First-principles data

KZnAs in P-6m2 by r2SCAN+rVV10 shifted to the HSE06 gap => index of refraction at 589 nm for light polarized perpendicular to the c-axis 3.42, n (E ∥ c, λ = 589 nm) 2.29
KBe₂MoF₈ in R3̄ by DFT-HSE06 => largest absolute integrated magnetization in any Mo atomic sphere 1.78 μ_B
Ba₆TeSe₃S₂ in C2/m by r2SCAN+rVV10 shifted to the HSE06 gap => theoretical onset energy in excess of the band gap E_g 0.30 eV, threshold energy for direct absorption of 10 per micrometer 3.17 eV, direct absorption coefficient at 589 nm 0.00 per μm, η_max of an ideal 0.5 μm thick solar cell (direct transitions only) 7.4 %
BaTb2ZnO5 in Pnma by DFT-r2SCAN => cell volume per atom 14.0 Å³ per atom [measured: volume 14.15 Å³/atom (diffraction)]
In₂O₃ in R3̄ by DFT-HSE06 => theoretical minimum direct band gap 2.74 eV, theoretical fundamental gap including spin–orbit effects 2.74 eV [measured: In2O3 (bixbyite, Ia-3): band gap 2.9 eV, band gap 2.9 eV (direct)]
CsTlCuCl4 in P21/m by DFT-HSE06 => largest absolute integrated magnetization in any Cu atomic sphere 0.67 μ_B
Ti₈MnSn₂ in Immm by DFT-r2SCAN => N(E_F) with SOC 0.59 per eV per atom
RhPd2Pt in P63/mmc by DFT-r2SCAN => logarithmic volume derivative of the magnetic moment 3.83, incompressibility K 209 GPa
NbPtB in Cmcm by DFT-r2SCAN => ρλ along the worst axis 24.8 ×10⁻¹⁶ Ω m²
Ca₂AgSn in P4/mmm by DFT-r2SCAN => average Bader volume of Ca 15.1 Å3, average Bader volume of Ag 34.1 Å3, average Bader volume of Sn 42.1 Å3
WNiRhPt in I4̄m2 by DFT-r2SCAN (remark: metallic, and in good metals electrons carry most of the heat) => electronic heat conductivity λ_e at 300 K by the Wiedemann–Franz–Lorenz law 57 W/m·K, B/G 2.22, longitudinal wave velocity 5.42 km/s, speed of sound (transverse waves) 2.87 km/s, Debye sound velocity v_D 3.21 km/s, Debye temperature 400 K, minimum lattice thermal conductivity κ_min 1.1 W/m·K
Co₅Al₄Si in P4/mmm by DFT-r2SCAN => L* 72, a* 0.00, yellowness (b*) 4, chroma C* 4
CsAgSrBr4 in P21/m by r2SCAN+rVV10 shifted to the HSE06 gap => index of refraction for b-polarized light (589 nm) 1.82, n(589 nm) at 40° from the a axis 1.84, refractive index at 19° from [001] at a wavelength of 589 nm 1.87
Sr₂Ag₁₅Zn₂ in R3̄m by DFT-r2SCAN => enthalpy of formation -0.09 eV per atom
β-Mg₃Sb₂, antimony-121 Mössbauer spectra by r2SCAN+rVV10 => average Mössbauer isomer shift (IS) referenced to InSb 1.71 mm/s
K2CuMnCl6 in I4/mmm by r2SCAN+U => saturation magnetisation μ_0M_s 0.19 T